DFT (r2SCAN) gives C11b FeAl2 a largest atomic magnetic moment of 0.91 Bohr magnetons, a magnetization of 0.00 T, an abs(P(EF)) of 0.0 % and an energy of the lowest non-ferromagnetic order relative to the ferromagnetic state of -17 meV per magnetic atom.
DFT (PBE) predicts that Ba5Bi3 [P63/mcm] has a largest atomic magnetic moment of 0.06 Bohr magnetons, a magnetization of 0.03 T, an abs(P(EF)) of 42 % and an energy of the lowest non-ferromagnetic order relative to the ferromagnetic state of 28 meV per magnetic atom.
r²SCAN+U predicts that barium gadolinium nickel oxide (BaGd2NiO5) [Immm, #71] has a largest atomic magnetic moment of 6.86 Bohr magnetons, a magnetization of 0.00 T and an energy of the lowest non-ferromagnetic order relative to the ferromagnetic state of -22 meV per magnetic atom.
DFT (r2SCAN) predicts that niobium rhodium antimonide (NbRhSb) [Pnma, #62] has a largest atomic magnetic moment of 0.46 Bohr magnetons, a magnetization of 0.00 T, an abs(P(EF)) of 0.0 % and an energy of the lowest non-ferromagnetic order relative to the ferromagnetic state of -11 meV per magnetic atom.
DFT (r2SCAN) gives EuThN2 [R-3m] a largest atomic magnetic moment of 6.60 Bohr magnetons, a magnetization of 0.00 T, an abs(P(EF)) of 0.0 % and an energy of the lowest non-ferromagnetic order relative to the ferromagnetic state of -10 meV per magnetic atom.
DFT (r2SCAN) gives ScMg2 [P4/nmm] (remark: the magnetic order is undecided) a largest atomic magnetic moment of 0.30 Bohr magnetons, a magnetization of 0.07 T, an abs(P(EF)) of 24 % and an energy of the lowest non-ferromagnetic order relative to the ferromagnetic state of 1 meV per magnetic atom.
r²SCAN+U gives barium iron oxide (BaFeO3) [R3m, #160] a largest atomic magnetic moment of 3.77 Bohr magnetons, a magnetization of 0.00 T and an energy of the lowest non-ferromagnetic order relative to the ferromagnetic state of -63.2 meV per magnetic atom. In the lab, BaFeO3 (cubic perovskite, Pm-3m) shows a saturation moment per atom of 0.7 μB (powder, in a saturating field, magnetisation).
DFT (r2SCAN) gives cerium cobalt silicide (CeCo2Si2) [I4/mmm, #139] a largest atomic magnetic moment of 0.71 Bohr magnetons, a magnetization of 0.06 T and an abs(P(EF)) of 15 %.
DFT (r2SCAN) predicts that tantalum oxide (TaO3) [Pm-3m, #221] has a largest atomic magnetic moment of 0.35 Bohr magnetons, a magnetization of 0.19 T, an abs(P(EF)) of 100 % and an energy of the lowest non-ferromagnetic order relative to the ferromagnetic state of 25.1 meV per magnetic atom.
DFT (r2SCAN) gives the Mn-Os compound MnOs [Pm-3m, #221] a largest atomic magnetic moment of 3.26 Bohr magnetons, a magnetization of 1.31 T, an abs(P(EF)) of 81 % and an energy of the lowest non-ferromagnetic order relative to the ferromagnetic state of 72.5 meV per magnetic atom.
DFT (r2SCAN) gives lanthanum iron germanide (LaFe2Ge2) [I4/mmm, #139] a largest atomic magnetic moment of 2.86 Bohr magnetons, a magnetization of 0.69 T, an abs(P(EF)) of 41 % and an energy of the lowest non-ferromagnetic order relative to the ferromagnetic state of 12 meV per magnetic atom.
DFT (r2SCAN) gives uranium rhodium carbide (U2RhC2) [I4/mmm, #139] a largest atomic magnetic moment of 1.18 Bohr magnetons, a magnetization of 0.41 T, an abs(P(EF)) of 73 % and an energy of the lowest non-ferromagnetic order relative to the ferromagnetic state of 22 meV per magnetic atom.
DFT (r2SCAN) gives CsCl-type GdCu a largest atomic magnetic moment of 7.19 Bohr magnetons, a magnetization of 0.00 T, an abs(P(EF)) of 0.0 % and an energy of the lowest non-ferromagnetic order relative to the ferromagnetic state of -52 meV per magnetic atom.
r²SCAN+U gives TlMnSbO5 [P1] a largest atomic magnetic moment of 3.30 Bohr magnetons, a magnetization of 0.00 T, an abs(P(EF)) of 0.0 % and an energy of the lowest non-ferromagnetic order relative to the ferromagnetic state of -13.6 meV per magnetic atom.
r²SCAN+U gives barium iron oxide (BaFe4O7) [P312, #149] a largest atomic magnetic moment of 3.99 Bohr magnetons, a magnetization of 0.00 T and an energy of the lowest non-ferromagnetic order relative to the ferromagnetic state of -281 meV per magnetic atom.
DFT (r2SCAN) gives the Pa-Cu-Al compound PaCu4Al8 [I4/mmm, #139] a largest atomic magnetic moment of 0.84 Bohr magnetons, a magnetization of 0.00 T, an abs(P(EF)) of 0.0 % and an energy of the lowest non-ferromagnetic order relative to the ferromagnetic state of -21 meV per magnetic atom.